First-principles data

monoclinic Nb2Se3 [P21/m] by r2SCAN meta-GGA => volume 20.6 Å³/atom; vs experiment: volume 20.02 Å³/atom (diffraction)